Computed values

ordered InAs0.8Sb0.2 in I-4, No. 82 was studied in r²SCAN+rVV10 (remark: doubtful: the gap is so narrow that the bands may be crossed or inverted), where its computed Eg equals 0.0 eV.

Within DFT-HSE06, PdP2 (palladium diphosphide) in C2/c, No. 15 (in the NiP2 lattice) is found to have a computed Eg of 1.0 eV. In experiments on unstrained PdP2 (C2/c), the band gap is 0.65 eV.

Within DFT-HSE06, Hf2W3Pt in R-3m, No. 166 is found to have a computed Eg of 0.0 eV.

Within vdW-DF3-opt1, Pb2InO3F in P4/nmm, No. 129 is found to have a computed Eg of 1.8 eV.

CoZnSb in F-43m, No. 216 was studied in HISS, where its computed Eg equals 0.0 eV.

Within HSEsol, MnNi5 in Cmmm, No. 65 is found to have a computed Eg of 0.0 eV.

ZnAl2B6 in P6/mmm, No. 191 was studied in DFT-HSE06, where its computed Eg equals 0.0 eV.

CaI2 (calcium diiodide) in P-62m, No. 189 was studied in DD-RSH-CAM+SOC, where its computed Eg equals 4.4 eV. As measured, CaI2 (P-3m1) has a band gap of 6.0 eV.

CrB-type vanadium monoboride in Cmcm, No. 63 was studied in HISS, where its computed Eg equals 0.0 eV. In the lab, it shows a band gap of 0 eV (metallic, no gap).

Ba3HfZr2O9 in P-3m1, No. 164 (+1.12% shear, axes [0001] and [11-20]) was studied in DFT-HSE06, where its computed Eg equals 4.8 eV.

Within r²SCANh, PtB2O4 in C2/c is found to have a computed Eg of 0.5 eV.

Within DFT-HSE06, 2H delafossite silver aluminium oxide (+1.5% uniaxial deformation along [1-100]) is found to have a computed Eg of 2.9 eV. When unstrained AgAlO2 (Pna21) is measured, the band gap is 2.95 eV (powder).

Within DFT-HSE06, AlAsO4 (aluminum orthoarsenate) in I-4, No. 82 is found to have a computed Eg of 6.5 eV.

Within vdW-DF-C09, Ti4Mo in C2/m, No. 12 is found to have a computed Eg of 0.0 eV.

Within DFT-r2SCAN, SrCaPbSnO6 in Pc is found to have a computed Eg of 1.8 eV.

ordered Mg0.75Zn0.25Se in Amm2, No. 38 was studied in DFT-HSE06, where its computed Eg equals 3.2 eV.